DFT results

hybrid DFT (HSE06) run on Y₅Ge₃O (P6₃/mcm, No. 193), N_O center, 1 in 4 finished: near-Fermi-level density of states (DOS, window half-width ≈ 0.4 eV) = 0.279 states/eV per atom
optB88-vdW run on Ta4SnC2As (P-6m2), neutral Sn-on-As antisite, 32-atom cell finished: near-Fermi-level density of states (DOS, window half-width ≈ 0.4 eV) = 0.394 states/eV per atom
hybrid DFT (HSE06) run on Ca₃Mg₄La intermetallic (P4/mmm, No. 123), (110)-oriented surface, 5.5 Å film finished: theoretical bandgap = 0.0 eV
PET-OMAD-S (machine-learned potential) run on Ru₅Sn₇ intermetallic (I4mm, No. 107), In_Sn center (site 3 of 3), 1 in 21 finished: substitution energy = 0.5 eV
DFT (PBEsol) run on SnSi₃C(010) surface (Imm2, No. 44), 7.5 Å film finished: surface energy = 1.4 J/m²
SevenNet-l3i5 (machine-learned potential) run on CaMg₁₄Zr intermetallic (P4/mmm, No. 123), neutral V_Mg center (site 1 of 5), 32-atom cell, from the pure elements finished: E_f = 1.0 eV
DFT (r2SCAN) run on CaIr2SiGe (I4mm), (100) surface, 4.1 Å film finished: near-Fermi-level density of states (DOS, window half-width ≈ 0.2 eV) = 0.619 states/eV per atom
DFT (PBEsol) run on RbPO₃(100) surface (P2₁/c, No. 14), 11.9 Å film finished: surface energy = 0.3 J/m²
vdW-DF3-opt1 run on barium yttrium oxide (Ba₃Y₂O₆) (I4/mmm, No. 139), (101)-oriented surface, 8.5 Å film (remark: doubtful: it includes the strain energy of another functional's geometry) finished: surface energy = 0.8 J/m²
DFT (PBEsol) run on Fe₉Al₈In₄ intermetallic (P1, No. 1) finished: near-Fermi-level density of states (DOS, window half-width ≈ 0.4 eV) = 0.621 states/eV per atom, spin polarization near the Fermi level = -36.49 %, largest atomic spin magnetic moment = 2.111 Bohr magnetons, energy relative to the composition-weighted average of Fe₃Al₄ and Fe₃In₄ in their C2/m forms = 34.12 meV/atom
hybrid DFT (HSE06) run on Sn3GeSi2 (I-4m2), neutral Ge vacancy, 30-atom cell finished: theoretical maximum gap around the Fermi energy = 0.297 eV, theoretical energy gap between occupied and unoccupied states = 0.000 eV
PBEsol+DMFT run on Ni4Cu (I4/mmm) finished: largest long-lived d-shell local moment in the paramagnetic state = 0.302 Bohr magnetons, highest instantaneous on-site magnetic moment of the d electrons = 1.033 Bohr magnetons, QP mass enhancement = 2.194
OFR2 run on TiCo₄Cu intermetallic (F4̄3m, No. 216), neutral V_Cu center, 24-atom cell, from the pure elements (remark: doubtful: it includes the strain energy of another functional's geometry) finished: E_f = 1.9 eV
DFT (r2SCAN) run on Ti₄AuZn intermetallic (P4/mmm, No. 123), W_Ti center (next to 8 Ti and 4 Zn), 1 in 16 finished: near-Fermi-level density of states (DOS, window half-width ≈ 0.4 eV) = 0.749 states/eV per atom
hybrid DFT (HSE06) run on SiO₂ (Ibam, No. 72), Fe_Si center (site 2 of 2), 1 in 12 finished: theoretical maximum gap around the Fermi energy = 2.267 eV, theoretical energy gap between occupied and unoccupied states = 1.642 eV, net magnetic moment of the simulation cell (spin only) = 4 Bohr magnetons, largest atomic spin magnetic moment = 3.283 Bohr magnetons; vs observed: undoped SiO2 (quartz, P3121): band gap 9.0 eV (approximate)
OFR2 run on rutile-type WO₂(101) surface, 4.7 Å film finished: work function φ = 3.9 eV; vs observed: WO2 (P21/c): work function 4.95 eV
DFT (PBEsol) run on chromium aluminum fluoride (CrAlF₆) (P3̄1c, No. 163), neutral V_F center, 48-atom cell, from the pure elements finished: E_f = 5.0 eV
hybrid DFT (HSE06) run on HfAsO4F (C2/m), neutral As vacancy, 28-atom cell finished: average outward relaxation of the first-neighbor shell around the defect = -0.316 Å, displacement d_max of the most displaced host atom = 1.590 Å
SG4 run on K2HOBr (P21/m), (100) surface, 19.0 Å film finished: EA = 0.9 eV
DFT-LDA run on zirconium tungsten molybdenum sulfide (ZrWMo₂S₈) (P3m1, No. 156), neutral V_Mo center (site 1 of 2), 36-atom cell, from the pure elements (remark: doubtful: it includes the strain energy of another functional's geometry) finished: E_f = 6.1 eV
hybrid DFT (HSE06) run on monoclinic In₂Ge₂O₇ finished: theoretical maximum gap around the Fermi energy = 3.870 eV, theoretical energy gap between occupied and unoccupied states = 3.870 eV; vs observed: band gap 4.43 eV
r2SCAN+D3(BJ)-ATM run on yttrium scandium nitride (YScN₂) (C2, No. 5), neutral Y_Sc center (site 1 of 3), 36-atom cell, from the pure elements finished: E_f = 0.5 eV
PBEsol+SOC run on tin germanide (SnGe) (P2₁, No. 4), neutral V_Sn center (site 3 of 3), 24-atom cell, Sn-rich (remark: doubtful: it includes the strain energy of another functional's geometry) finished: E_f = 1.7 eV
hybrid DFT (HSE06) run on MnPd2O6 (P-31m), sheet, 1 layer finished: electron band mass = 1.05 mₑ
DFT (r2SCAN) run on Y₂Cu₃InGa₄ intermetallic (P4̄m2, No. 115), neutral In_Y center, 30-atom cell, from the pure elements finished: E_f = 3.5 eV
DFT (r2SCAN) run on Cd2Zn3S5 (C2), In substituting for Zn (site 2 of 2), 1 in 9 finished: substitution energy = 1.7 eV
hybrid DFT (HSE06) run on LaCuGa₃ intermetallic (Fmm2, No. 42) finished: near-Fermi-level density of states (DOS, window half-width ≈ 0.4 eV) = 0.263 states/eV per atom
DFT-LDA run on scandium titanium nitride (ScTi₂N₃) (Immm, No. 71), (010)-oriented surface, 4.3 Å film (remark: doubtful: it includes the strain energy of another functional's geometry) finished: surface energy = 1.8 J/m²
DFT (PBEsol) run on MgLu2Ni9 (R3m) finished: formation energy from the elements = -0.4 eV per atom
DFT (r2SCAN) run on Ag₂InGaGeO₆ (C2, No. 5) finished: formation energy from the elements = -1.4 eV per atom
HSE12 run on BaZnOS(112̄0) surface (P3m1, No. 156), 8.0 Å film finished: theoretical bandgap = 3.9 eV; vs observed: bulk BaZnOS (Cmcm): band gap 3.9 eV (powder, diffuse reflectance)
DFT (r2SCAN) run on platinum lead silicide (Pt₅PbSi) (P4/mmm, No. 123), neutral Pbᵢ center, 28-atom cell, from the pure elements finished: E_f = 4.2 eV